{"formula": "Ca4MgCu intermetallic", "sg": "F-43m, No. 216", "xc": "r2SCAN", "ρ [g/cm^3]": 2.13, "decomposition energy (negative if stable) [meV/atom]": 14, "cohesive energy Ec [eV/atom]": 2.38, "Fermi-level density of states [per eV per atom]": 0.94}
{"formula": "SrCaF4 (strontium calcium fluoride)", "sg": "P4/mmm, No. 123", "xc": "HSE06", "calculated bandgap [eV]": 9.13}
{"formula": "Mg7Zn16PbAs16 (magnesium zinc lead arsenide)", "sg": "C2/m, No. 12", "xc": "B3LYP", "ρ [g/cm^3]": 5.29, "decomposition energy (negative if stable) [meV/atom]": 53}
{"formula": "Hf3Sr24SiO32", "sg": "Pm-3m, No. 221", "xc": "r2SCAN", "average volume per atom [A^3/atom]": 17.1}
{"formula": "Pt2CrTaO8 (platinum chromium tantalum oxide)", "sg": "Immm, No. 71", "xc": "r²SCAN+U", "bulk elastic modulus [GPa]": 252}
{"formula": "LiCaSb", "sg": "P4/nmm", "xc": "r²SCAN+rVV10", "ρ [g/cm^3]": 3.78, "cohesive energy Ec [eV/atom]": 3.30}
{"formula": "kesterite ZnCu2GeSe4", "xc": "HSE06+D3", "average volume per atom [A^3/atom]": 21.1, "measured": "ZnCu2GeSe4 (I-42m): volume = 21.73 Å³/atom (diffraction)"}
{"formula": "V5Mn4Os intermetallic", "sg": "P4/mmm, No. 123", "xc": "r2SCAN", "elongation of the equilibrium crystal shape": 1, "ECS flatness": 1.06, "average surface energy of the equilibrium crystal shape [J/m2]": 2.43, "formation energy at a particle size of 5 nm [eV/atom]": 0.002, "particle sphericity from the Wulff construction": 0.95}
{"formula": "Rb2Pb2Te3 (rubidium lead telluride)", "sg": "I213, No. 199", "xc": "HSE06", "calculated Eg (direct) [eV]": 1.91}
{"formula": "TmNiSb (thulium nickel antimonide)", "sg": "F-43m, No. 216", "xc": "HSE06", "remark": "4f levels left out", "calculated Eg (direct) [eV]": 1.55, "calculated band gap including spin-orbit coupling [eV]": 0.39, "measured": "band gap = 0.26 eV (polycrystal, 97% dense, Arrhenius fit of the intrinsic resistivity above 750 K)"}
{"formula": "SnCdSbAs", "sg": "Cc, No. 9", "xc": "HSE06+D3", "calculated bandgap [eV]": 0.37}
{"formula": "Hg2TeS", "sg": "R3m", "xc": "r²SCAN+rVV10", "average volume per atom [A^3/atom]": 30.1}
{"formula": "Al2AsP", "sg": "P-4m2, No. 115", "case": "manganese interstitial (Mn_i)", "xc": "the study of a defect (r²SCAN, against HSE06's band edges)", "ΔEf of the defect at midgap under optimal growth conditions for its formation [eV]": 1.72, "interstitial E_f at EF = Eg/2 (elemental chemical potential) [eV]": 1.45}
{"formula": "SrCu intermetallic", "sg": "P63/mmc, No. 194", "case": "pH: 7", "xc": "a Pourbaix diagram", "Gibbs free energy relative to the stable Pourbaix phases at 1.23 V and pH 7 [eV/atom]": 4.45, "dissolved plus gaseous atom fraction on an O- and H-free basis (pH = 7, E = 1.23 V) [%]": 50, "V(O-containing solid products)/V(parent) at pH 7, E = 1.23 V": 0.4}
{"formula": "YZr2N3", "sg": "I4/mmm", "xc": "RPBE", "C adsorption energy (RPBE) [eV]": 2.58}
{"formula": "Na2HfTe3 (sodium hafnium telluride)", "sg": "C2/m, No. 12", "xc": "r²SCAN+rVV10", "magnetization M [μ_B/atom]": 0.00}
{"formula": "BaSr2PbF8 (barium strontium lead fluoride)", "sg": "R-3m, No. 166", "case": "(0001) surface", "xc": "r2SCAN", "surface energy per unit area [J/m2]": 0.39}
{"formula": "Sn7Ge16RuO48", "sg": "P1, No. 1", "xc": "r2SCAN", "average volume per atom [A^3/atom]": 13.2}
{"formula": "Mg2IrGa3 intermetallic", "sg": "P63/mmc, No. 194", "case": "(11-20) surface", "xc": "r2SCAN", "E_vac − EF [eV]": 4.13}
{"formula": "pyrochlore Sn2Gd2O7", "xc": "r2SCAN", "modulus of rigidity (G) [GPa]": 99, "Young's modulus E [GPa]": 251}
{"formula": "Al8Mg8AsO8N7", "sg": "P1, No. 1", "xc": "HSE06", "E_f [eV/atom]": -1.96}
{"formula": "Ba2Nb5O9", "sg": "P4/mmm", "xc": "r2SCAN", "ρ [g/cm^3]": 6.85, "decomposition energy (negative if stable) [meV/atom]": -11, "cohesive energy Ec [eV/atom]": 6.66, "Fermi-level density of states [per eV per atom]": 0.14}
{"formula": "Fe3Co7", "sg": "C2/m", "case": "(010) surface", "xc": "r2SCAN", "Ead of H using r²SCAN [eV]": -0.62, "Ead of S using r²SCAN [eV]": -2.33, "r2SCAN adsorption energy of H relative to that of S [eV]": 1.71}
{"formula": "BaSBr", "sg": "Immm, No. 71", "xc": "r2SCAN", "magnetization M [μ_B/atom]": 0.00}
{"formula": "Sn2Ge3Te5", "sg": "R3m, No. 160", "xc": "r²SCAN+rVV10", "average volume per atom [A^3/atom]": 29.0}
{"formula": "AgSn2Se3", "sg": "C2/m", "xc": "r²SCAN+rVV10", "average volume per atom [A^3/atom]": 24.0}
{"formula": "LaNaP2S6", "sg": "P-31c, No. 163", "xc": "an estimate of Ce³⁺'s light (PBEsol ΔSCF and a learned potential's force constants)", "estimated Stokes shift of the Ce³⁺ emission [eV]": 0.44, "estimated spectral width of each of the two luminescence bands of trivalent cerium at 300 K [meV]": 262}
{"formula": "NbV", "sg": "Pm-3m", "case": "(210) surface", "xc": "r2SCAN", "E_vac − EF [eV]": 3.87}
{"formula": "wurtzite-derived Zn2SbN3", "xc": "r²SCAN+rVV10", "ρ [g/cm^3]": 6.37, "cohesive energy Ec [eV/atom]": 3.45}
{"formula": "ScHf2Sn intermetallic", "sg": "Cmcm, No. 63", "xc": "r²SCAN+rVV10", "E_f [eV/atom]": -0.46}
{"formula": "Y2SiP", "sg": "Cmcm, No. 63", "xc": "HSE06", "calculated bandgap [eV]": 0.00}
{"formula": "SnCuAsTe", "sg": "R3m, No. 160", "xc": "r²SCAN+rVV10", "E_f [eV/atom]": -0.12}